Simulation summary

Experimentally, Ti3SiC2 (P63/mmc) has a Debye temperature of 784 K (polycrystal, from elastic constants, ultrasonic pulse-echo). r2SCAN0 predicts that alpha-titanium carbosilicide has a Debye temp. of 865 K.
In the lab, ZrCoSb (F-43m) shows a Debye temperature of 392 K (polycrystal, from elastic constants, from speeds of sound). PBE0 predicts that half-Heusler ZrCoSb (F-43m) has a Debye temp. of 419 K.
In experiments on InSb (F-43m), the Debye temperature is 203 K (zincblende, 300 K). B3LYP predicts that zinc-blende InSb (F-43m) has a Debye temp. of 204 K.
Measurements on TlBr (Pm-3m) find a Debye temperature of 115 K (from elastic constants). PBE0 gives CsCl-type thallous bromide (No. 221) a Debye temp. of 113 K.
HSE06+D3 gives CaFe4Sb12 (Im-3) (remark: perhaps far from converged in the k-mesh) a Debye temp. of 326 K.
In experiments on Mn2SiO4 (Pnma), the Debye temperature is 533 K (single crystal, from elastic constants, mean sound speed from measured single-crystal elastic constants). r2SCAN0 gives orthorhombic dimanganese silicate (No. 62) a Debye temp. of 548 K.
Measurements on HgSe (F-43m) find a Debye temperature of 151 K (from elastic constants, 10 MHz pulse-echo elastic constants). r2SCANh gives zinc-blende mercury(II) selenide (No. 216) a Debye temp. of 148 K.
When Y3Fe5O12 (Ia-3d) is measured, the Debye temperature is 510 K. HSE06+D3 predicts that cubic yttrium iron garnet (No. 230) has a Debye temp. of 574 K.
PBE0 predicts that monoclinic cobalt thiophosphate (No. 12) has a Debye temp. of 241 K.
Experiment gives In3La (Pm-3m) a Debye temperature of 168.5 K (calorimetric, from lattice specific heat above 20 K). HSE06+D3 predicts that cubic In3La (No. 221) has a Debye temp. of 244 K.
Experiment gives In4Se3 (Pnnm) a Debye temperature of 198 K (from elastic constants, ultrasonic pulse-echo). r2SCAN0 predicts that orthorhombic tetraindium triselenide (No. 58) has a Debye temp. of 185 K.
In experiments on CoSi2 (Fm-3m), the Debye temperature is 510 K. B3LYP gives fluorite-type CoSi2 (Fm-3m) a Debye temp. of 498 K.
In the lab, KTaO3 (Pm-3m) shows a Debye temperature of 594 K (cubic perovskite, from elastic constants, low-temperature limit). PBE0 predicts that cubic potassium tantalum oxide has a Debye temp. of 625 K.
Experimentally, CaO (Fm-3m) has a Debye temperature of 670 K (298 K, from elastic constants). r2SCANh predicts that rock-salt calcia has a Debye temp. of 682 K.
Experimentally, AlCTi2 (P63/mmc) has a Debye temperature of 732 K (211 MAX phase, from elastic constants). HSE06 gives H-phase AlCTi2 a Debye temp. of 774 K.
r2SCANh gives trirutile cobalt(II) antimonate a Debye temp. of 588 K.
When MgAl2O4 (Fd-3m) is measured, the Debye temperature is 862 K (300 K, from elastic constants, derived from measured elastic moduli at T). HSE06 gives MgAl2O4 spinel (Fd-3m) a Debye temp. of 858 K.
When MgO (Fm-3m) is measured, the Debye temperature is 946 K (periclase, single crystal). HSE06+D3 gives MgO (Fm-3m) a Debye temp. of 992 K.
Measurements on NbB (Cmcm) find a Debye temperature of 566 K (calorimetric, traces of Nb3B2, low-temperature specific heat). PBE0 predicts that CrB-type niobium monoboride has a Debye temp. of 795 K.
As measured, Ba (Im-3m) has a Debye temperature of 111 K (calorimetric). r²SCAN gives elemental barium-I a Debye temp. of 103 K.
B3LYP predicts that hexagonal As2EuIn2 (No. 194) has a Debye temp. of 240 K.
Measurements on Ti2O3 (R-3c) find a Debye temperature of 674 K (corundum, calorimetric). r2SCANh predicts that corundum-type dititanium trioxide (No. 167) has a Debye temp. of 688 K.
In the lab, AgGaS2 (I-42d) shows a Debye temperature of 255 K (T -> 0 K). r2SCANh gives tetragonal AGS a Debye temp. of 254 K.
Experimentally, Ru (P63/mmc) has a Debye temperature of 600 K (hexagonal). PBE0 gives hcp Ru (P63/mmc) a Debye temp. of 607 K.
Experimentally, AlAs (F-43m) has a Debye temperature of 417 K (sphalerite). PBE0 predicts that zinc-blende aluminium arsenide (No. 216) has a Debye temp. of 406 K.
HSE06 predicts that SmPd2Al3 (P6/mmm) has a Debye temp. of 388 K.
HSE06+D3 gives scheelite lithium yttrium fluoride a Debye temp. of 434 K.
In experiments on B4C (R-3m), the Debye temperature is 1480 K (polycrystal, from elastic constants, ultrasonic pulse-echo overlap). HSE06+D3 predicts that B4C (Cm) has a Debye temp. of 1560 K.
Experimentally, CdSnP2 (I-42d) has a Debye temperature of 264 K (chalcopyrite). HSEsol predicts that chalcopyrite cadmium tin diphosphide (No. 122) has a Debye temp. of 299 K.
As measured, SiC (F-43m) has a Debye temperature of 1200 K (3C, quoted as acoustic-phonon Debye temperature, approximate). B3LYP predicts that 3C-carborundum has a Debye temp. of 1197 K.
In experiments on LiCl (Fm-3m), the Debye temperature is 422 K. HSE06 predicts that rock-salt lithium chloride has a Debye temp. of 418 K.
Measurements on MnB2 (P6/mmm) find a Debye temperature of 630 K (calorimetric, low-temperature heat capacity). PBE0 gives AlB2-type manganese diboride a Debye temp. of 912 K.